{"compound": "Ta4Nb3W", "space_group": "P4/mmm", "system": "-1.6% uniaxial strain along [100]", "method": "DFT-r2SCAN", "c-axis lattice parameter [angstrom]": 13.27, "D_calc [g cm⁻³]": 13.94, "⟨dNN⟩ [angstrom]": 2.829, "shortest W–neighbor distance in the first coordination shell [angstrom]": 2.801, "longest W–neighbour distance in the first coordination sphere [angstrom]": 2.801, "average Poisson strain [%]": 0.643}
{"compound": "AgCu", "space_group": "P4/mmm", "system": "+1% uniaxial strain along [100]", "method": "DFT-r2SCAN", "c-axis lattice parameter [angstrom]": 3.620, "D_calc [g cm⁻³]": 9.845, "⟨dNN⟩ [angstrom]": 2.696, "shortest Cu–neighbor distance in the first coordination shell [angstrom]": 2.696, "longest Cu–neighbour distance in the first coordination sphere [angstrom]": 2.838, "average Poisson strain [%]": -0.400, "lab value": "unstrained AgCu (amorphous): density 9.75 g/cm³ (metallic glass)"}
{"compound": "hexagonal Co6Ge6Hf", "space_group": "P6/mmm", "system": "+1.6% biaxial strain in the (10-10) plane", "method": "DFT-r2SCAN", "c-axis lattice parameter [angstrom]": 7.803, "D_calc [g cm⁻³]": 9.429, "⟨dNN⟩ [angstrom]": 2.454, "shortest Co–neighbor distance in the first coordination shell [angstrom]": 2.417, "longest Co–neighbour distance in the first coordination sphere [angstrom]": 2.638, "strain perpendicular to the (10-10) plane [%]": -1.006}
{"compound": "rhombohedral Al2Ga3In2P7", "space_group": "R3m", "system": "+1.5% uniaxial strain along [1-100]", "method": "DFT-r2SCAN", "c-axis lattice parameter [angstrom]": 67.73, "D_calc [g cm⁻³]": 3.828, "⟨dNN⟩ [angstrom]": 2.385, "shortest Ga–neighbor distance in the first coordination shell [angstrom]": 2.350, "longest Ga–neighbour distance in the first coordination sphere [angstrom]": 2.422, "average Poisson strain [%]": -0.353}
{"compound": "C14H12F4I2N2", "space_group": "P21/c", "method": "HSE06+D3", "remark": "doubtful: two programs disagree under rVV10", "c-axis lattice parameter [angstrom]": 13.58, "lab value": "a = 11.057, b = 5.703, c = 14.014 Å (123 K, X-ray diffraction, on the paper's own axes)"}
{"compound": "Ba3RhC3N3", "space_group": "P63/m", "system": "+0.8% uniaxial strain along [11-20]", "method": "DFT-r2SCAN", "c-axis lattice parameter [angstrom]": 5.809, "D_calc [g cm⁻³]": 4.541, "⟨dNN⟩ [angstrom]": 1.759, "shortest Ba–neighbor distance in the first coordination shell [angstrom]": 2.761, "longest Ba–neighbour distance in the first coordination sphere [angstrom]": 3.579, "average Poisson strain [%]": -0.239, "lab value": "unstrained Ba3RhC3N3 (P63/m): a = 9.233, c = 5.816 Å (293 K, synchrotron powder diffraction)"}
{"compound": "rhombohedral ordered Mg0.6Hg0.2Zn0.2S", "space_group": "R3m", "system": "+0.5% biaxial strain in the (11-20) plane", "method": "DFT-HSE06", "c-axis lattice parameter [angstrom]": 49.32, "D_calc [g cm⁻³]": 3.627, "⟨dNN⟩ [angstrom]": 2.435, "shortest Mg–neighbor distance in the first coordination shell [angstrom]": 2.443, "longest Mg–neighbour distance in the first coordination sphere [angstrom]": 2.460, "strain perpendicular to the (11-20) plane [%]": -0.431}
{"compound": "orthorhombic CN2OTe2", "space_group": "P2_12_12_1", "method": "rev-vdW-DF2", "remark": "doubtful", "c-axis lattice parameter [angstrom]": 10.85}